formula  symmetry  system  observed  functional  remark  result
Mo2ReS8W  Pmm2, orthorhombic  -  -  GFN1-xTB (tight binding)  doubtful: it relaxed to a cell whose proportions differ from the given one's by over 8%; without LO-TO splitting  highest zone-center phonon frequency 424 cm⁻¹
BeLiP  P4/nmm, tetragonal  (001) in-plane biaxial strain of +1.5%  -  DFT-PBEsol  -  calculated smallest direct gap 1.504 eV
Fe6Ni5Pt  P4/mmm, tetragonal  -  -  PET-OMat-S (machine-learned potential)  -  shear modulus (Hill average) 89.98 GPa; Young's modulus (Hill average) 207.3 GPa; elastic constant C11 255.8 GPa; elastic constant C12 -40.21 GPa; elastic constant C13 65.80 GPa; elastic constant C33 208.0 GPa
Al2CuRu  P4/mmm, tetragonal  (100) in-plane biaxial strain of -2%  -  DFT-PBE  -  lowest optical phonon at the zone centre (negative if imaginary) 140.6 cm⁻¹
AsClO4Y4  P2/m, monoclinic  -  -  DFT-r2SCAN  -  lattice constant a 6.607 Å; lattice constant b 3.839 Å; lattice constant c 6.782 Å; density 5.116 g/cm³; mean distance to the nearest neighbour 2.379 Å; β of the conventional cell 90.81 °
InN2Y  P4/nmm, tetragonal  -  -  DFT-PBE  -  elastic Debye temperature 518.1 K
Pb2MoO5  C2/m  +1% uniaxial strain along [010]  -  DFT-r2SCAN  -  longest distance from O to its first shell of neighbours 2.318 Å; mean transverse strain -0.291 %
C5Ge2Si3  P3m1, trigonal  (0001) in-plane biaxial strain of +3%, no out-of-plane cell relaxation  -  DFT-PBE  -  energy relative to the unstrained cell 30.72 meV/atom; mean in-plane stress, positive in tension 13.84 GPa
monoclinic cesium hydrogen sulfate  -  (100) in-plane biaxial strain of -1.5%  -  DFT-PBE  -  energy relative to the unstrained cell 0.832 meV/atom; mean in-plane stress, positive in tension -0.303 GPa
CrO18Rb2W5  Cmmm, orthorhombic  -  -  PBE+U  -  net magnetic moment 0.08 μB per atom
CuAu-ordered AsGa2P  P-4m2, tetragonal  -  AsGa2P (alloy, F-43m): band gap 2.0 eV (300 K)  DFT (LDA)  -  calculated band gap 1.01 eV
CoNi2Ru  F-43m, cubic  in the unit cell of FeCoNi2  -  DFT-PBE  -  net magnetic moment 0.91 μB per atom
C5Si4Sn  R3m, rhombohedral  -  -  PET-OMAD-S (machine-learned potential)  -  bulk modulus 191 GPa
Sc4Se3Te3  C2/m, monoclinic  -  -  DFT (LDA)  -  formation energy -1.47 eV per atom
Y2InAl2N5  R3m  -  -  DFT-PBEsol  -  density 5.975 g/cm³; mean distance to the nearest neighbour 2.235 Å; lattice constant a 3.207 Å; lattice constant c 39.01 Å; mean distance from the Y site to its 6 nearest neighbours 2.343 Å
BiCs2F6Tl  Fm-3m, cubic  -  -  DFT-PBEsol  doubtful  lowest optical phonon at the zone centre (negative if imaginary) -60.75 cm⁻¹
MgCo2O3  Cmc21  -  -  rigid-ion Morse (force field)  -  bulk modulus 117 GPa
2H-niobium disulfide  P6_3/mmc, hexagonal  -  NbS2 (3-layer polytype, R3m): highest zone-centre phonon 450 cm⁻¹ (Raman spectroscopy)  GFN1-xTB (tight binding)  without LO-TO splitting  highest zone-center phonon frequency 340 cm⁻¹
Al3Ga2N5  R3m, rhombohedral  -  -  SevenNet-l3i5 (machine-learned potential)  -  lowest optical phonon at the zone centre (negative if imaginary) 93.62 cm⁻¹
rock-salt gallium nitride  -  -  -  PBE+D3(BJ)  -  energy relative to the P63mc structure 157.3 meV/atom
LiTaO3 (lithium tantalate)  Amm2, orthorhombic  -  LiTaO3 (R3c): band gap 4.8 eV (powder, UV-vis diffuse reflectance)  DFT-PBE  -  calculated band gap 2.72 eV
GaSc5N6  Amm2  -0.5% biaxial strain in the (001) plane  -  DFT-PBEsol  -  hole mass (harmonic mean over directions) 0.366 m_e; energy relative to the unstrained cell 0.544 meV/atom; mean in-plane stress, positive in tension -1.237 GPa
Ag2Cu4GaSn  Amm2, orthorhombic  (010) in-plane biaxial strain of +1%  -  DFT-PBEsol  -  density of states within about 0.2 eV of the Fermi level 0.267 states/eV per atom; energy relative to the unstrained cell 0.745 meV/atom; mean in-plane stress, positive in tension 0.815 GPa
1T-niobium ditelluride  P-3m1, trigonal  -  -  optB88-vdW  -  density of states within about 0.2 eV of the Fermi level 0.704 states/eV per atom; mean Fermi velocity 4.099 10⁵ m/s